Simulation summary

NbW6 (Fmmm) by PBE -> atomic volume 16 A^3/atom
Au2PbP2 (Cmcm) by PET-OMat-S (machine-learned potential) -> atomic volume 22 A^3/atom [measured: volume 20.64 Å³/atom (diffraction)]
Fe3Ni2 (R-3m) by EAM (force field) -> atomic volume 12 A^3/atom
ordered Cs0.25K0.75Cl (Pm-3m) by PBE -> atomic volume 36 A^3/atom
delta′-dititanium nitride (I41/amd) by PBE -> atomic volume 13 A^3/atom [measured: volume 12.58 Å³/atom (diffraction)]
cubic strontium tin oxide by MACE-MPA-0+D3(BJ) (machine-learned potential) -> atomic volume 14 A^3/atom [measured: SrSnO3 (Pnma): volume 13.13 Å³/atom (diffraction)]
ordered Mg0.5Cd0.5ZnSiO4 (C2/m) by PBE+D3 -> atomic volume 10 A^3/atom
Hf2TaNb2CN4 (Cm) by PET-OMat-S (machine-learned potential) -> atomic volume 11 A^3/atom
Pt3Au2Cu (C2/m) by PET-MAD-S 1.6 (machine-learned potential) -> atomic volume 15 A^3/atom
hexagonal gallium monophosphide by PBE -> atomic volume 21 A^3/atom [measured: GaP (F-43m): volume 20.24 Å³/atom (diffraction)]
CsLaSi4 (C2221) by PET-OMat-S (machine-learned potential) -> atomic volume 25 A^3/atom
Zr3WO8 (P1) by PET-OMat-S (machine-learned potential) -> atomic volume 12 A^3/atom
YCI (C2/m) by PBE+D3(BJ) -> atomic volume 24 A^3/atom [measured: volume 24.03 Å³/atom (diffraction)]
TiMoFe2 (P4/mmm) by EAM (force field) -> atomic volume 14 A^3/atom
ordered Sn0.25Si0.25Ge0.5 (Cm) by RPBE -> atomic volume 27 A^3/atom
ScInGa2O6 (R3) by LAK (remark: doubtful: the cell isn't fully relaxed) -> atomic volume 11 A^3/atom
ZrTaVSi6 (P2) by MACE-MPA-0 (machine-learned potential) -> atomic volume 15 A^3/atom
In2NAs (P3m1) by PBEsol -> atomic volume 21 A^3/atom
L12-ordered NiPt3 by r²SCAN+rVV10 (remark: doubtful) -> atomic volume 14 A^3/atom
cadmium thioindate (Ama2) by r2SCAN -> atomic volume 26 A^3/atom [measured: CdIn2S4 (Fd-3m): volume 22.48 Å³/atom (diffraction)]
MnNi3Ti2O8 (R-3m) by SevenNet-0 (machine-learned potential) -> atomic volume 11 A^3/atom
Ag3InBi2O6 (C2/m) by MACE-MPA-0 (machine-learned potential) -> atomic volume 18 A^3/atom
Y4P2Se2S (P-42m) by PET-MAD-S 1.6 (machine-learned potential) -> atomic volume 31 A^3/atom
tin(IV) oxide (P3121) by SevenNet-l3i5 (machine-learned potential) -> atomic volume 18 A^3/atom [measured: SnO2 (P42/mnm): volume 11.92 Å³/atom (diffraction)]